First-principles data

| compound | space group | case | functional | atomic volume [Å^3/atom] | expt. |
|---|---|---|---|---|---|
| Pb2SeTe | P4/mmm | - | r2SCAN | 32.3 | - |
| PdCaO3 | P63/mmc | 12 GPa | PET-MAD-S 1.6 (machine-learned potential) | 11.4 | - |
| Sn2Os | I4/mcm | - | PBEsol | 19.5 | - |
| CuPS3 | P42/mnm | 1 GPa | GAM | 21.7 | - |
| Mg2Ge2SbPAs2 | P1 | - | r2SCAN | 25.4 | - |
| Si2Ge3 | R3m | - | PBEsol | 21.5 | - |
| CHN5O3 | Cc | - | r²SCAN+D3(BJ) | 10.9 | volume = 11.22 Å³/atom (173 K, diffraction) |
| chalcopyrite AlCuS2 | - | - | HSE06 | 18.6 | volume = 18.57 Å³/atom (diffraction) |
| Hg4CdTe5 | I-4 | - | PET-OMAD-S (machine-learned potential) | 34.6 | - |
| BaSiO3 | R-3m | -0.75% biaxial strain in the (0001) plane | HSE06 | 11.6 | - |
| B2 CoTi | Pm-3m | - | PBEsol | 12.7 | - |
| TiNb11 | Immm | - | PBEsol | 17.4 | - |